* LaAl2Si2 (space group P-3m1), neutral Al interstitial, 45-atom cell, from the pure elements: LDA (remark: doubtful: it includes the strain energy of another functional's geometry) defect formation energy 0.55 eV
* Ca3MgO4 (space group Pmmm), Li substituting for Mg, 1 in 4: HISS (remark: doubtful) cell spin magnetic moment 1 μB
* Li2ZnSnSe4 (space group Pc), S substituting for Se (site 2 of 4), 1 in 16: LDA (remark: doubtful: it includes the strain energy of another functional's geometry) substitution energy E_sub -0.44 eV
* TaMoS3Te (space group Pm, no. 6), N incorporated on the S sublattice (NS) (site 1 of 6), 1 out of 12: r2SCAN+D3(BJ) electronic density of states near the Fermi level (within about 0.4 eV) 0.381 states/eV per atom
* Pb3Sn3SeTe5 (space group P2/m, no. 10): BEEF-vdW calculated HOMO-LUMO gap 0.150 eV
* FeIr6Pt (space group P4/mmm, no. 123), neutral Ir vacancy (VIr) (next to 2 Fe, 8 Ir and 2 Pt), supercell of 32 atoms: r2SCAN (remark: doubtful) cell spin magnetic moment 13.14 μB
* BaMgAuAg(11-20) slab (space group R3m, no. 160), t_film = 4.7 Å: r2SCAN ⟨d_NN⟩ 2.887 Å, extent of the slab's atomic coordinates along the surface normal 2.508 Å, minimum interatomic distance 2.661 Å
* HNiOCl (space group R3m, no. 160): HISS calculated energy band gap 5.43 eV
* CrRu2 (space group Pnma), (010) surface, 4.0 Å film: PBEsol workfunction 4.82 eV
* LaZrTaN3 (space group P21/m), C substituting for N (4-fold site), 1 in 12: optPBE-vdW substitution energy E_sub 2.22 eV
* Zr2PtGa2 (space group P4/mbm, no. 127): HISS calculated energy band gap 0.00 eV
* PtCoNi2Ge4 (space group Pm): PBEsol average volume per atom 13.8 Å³/atom
* V3C2(0001) slab (space group R-3c, no. 167), t_film = 9.1 Å: PBEsol workfunction 5.15 eV
* potassium manganese fluoride(001) slab (space group P2_1/m, no. 11), t_film = 8.8 Å: HSEsol (remark: not the ground state) ionization potential 5.57 eV
* orthorhombic CaVO3: r2SCAN cell length a 5.328 Å, unit-cell edge length b 7.497 Å, c 5.292 Å [lab value: b = 7.521 Å (on the paper's own axes)]
* KRhF6(11-20) slab (space group R-3m, no. 166), t_film = 3.8 Å: PBEsol electronic density of states near the Fermi level (within about 0.2 eV) 0.964 states/eV per atom, spin polarisation near the Fermi level -100 %, largest local spin magnetic moment μ_spin 0.931 μB
* HfIn2, (001)-oriented film, thickness t ≈ 13 Å: LDA electronic density of states near the Fermi level (within about 0.2 eV) 0.436 states/eV per atom
* Ca3PBr3 (space group Pm-3m, no. 221): PBEsol static dielectric constant 11.4
* In2Ga5P3Sb4 (space group R3m): LDA formation energy -0.18 eV/atom
* Pd3In2As(100) slab (space group Cmc2_1, no. 36), t_film = 17.4 Å: r2SCAN (remark: doubtful: the cells may differ in a second way, such as a distortion that only some of them made, so their differences needn't come from the stated change) electronic density of states near the Fermi level (within about 0.2 eV) 0.387 states/eV per atom
* Pt5S4Se5Te (space group P3m1): optB88-vdW electronic density of states near the Fermi level (within about 0.4 eV) 0.263 states/eV per atom
* LaRu2Ga2B (space group P4/mmm, no. 123), Sn incorporated on the Ga sublattice (SnGa), 1 out of 8: r2SCAN+SOC electronic density of states near the Fermi level (within about 0.4 eV) 0.316 states/eV per atom
* NaPdPS4 (space group Fmmm, no. 69), neutral P antisite on the S site (PS), supercell of 28 atoms: MS2 cell spin magnetic moment 1 μB, largest local spin magnetic moment μ_spin 0.275 μB
* URu2Si2(100) slab (space group I4/mmm, no. 139), t_film = 4.1 Å: r2SCAN (remark: not the ground state; doubtful: this method may have relaxed the cell to another structure than the given one) electronic density of states near the Fermi level (within about 0.2 eV) 0.572 states/eV per atom, spin polarisation near the Fermi level 26.99 %, largest local spin magnetic moment μ_spin 0.917 μB
* ZrVSe4 (space group P2/m), As substituting for Se (next to 1 V and 2 Zr), 25% As: PBEsol+DMFT largest screened d-shell local moment in the paramagnetic phase 0.423 μB, instantaneous d-shell moment (maximum over sites) 1.883 μB
* TiGa2, (001)-oriented film, thickness t ≈ 12 Å: SG4 electronic density of states near the Fermi level (within about 0.2 eV) 0.419 states/eV per atom
* CrCo5(100) slab (space group C2/m, no. 12), t_film = 3.7 Å: PBEsol+SOC (remark: doubtful) electronic density of states near the Fermi level (within about 0.2 eV) 1.786 states/eV per atom, largest local spin magnetic moment μ_spin 1.549 μB, largest single-atom μ_orb (magnitude) 0.085 μB
* Fr4AuBr3 (space group Cmmm, no. 65), neutral Br vacancy (VBr) (site 2 of 2), supercell of 32 atoms: DD-r2SCANH calculated largest energy gap near the Fermi level 3.152 eV, calculated HOMO-LUMO gap 1.572 eV, cell spin magnetic moment 1 μB, largest local spin magnetic moment μ_spin 0.021 μB
* Fe8Pt(100) slab (space group I4/mmm, no. 139), t_film = 4.3 Å: vdW-DF2 (remark: doubtful: it includes the strain energy of another functional's geometry) surface energy σ 1.90 J/m2
* NbIr3 (space group R-3m, no. 166): SevenNet-0 (machine-learned potential) bulk modulus B_0 307 GPa
* VAgAl2(110) slab (space group P4/mmm, no. 123), t_film = 5.8 Å: r2SCAN (remark: doubtful) total magnetic moment per atom 0.21 μ_B/atom
* Nb2VW9 (space group Immm, no. 71): r2SCAN Nb–neighbour distance averaged over the 8 closest atoms 2.759 Å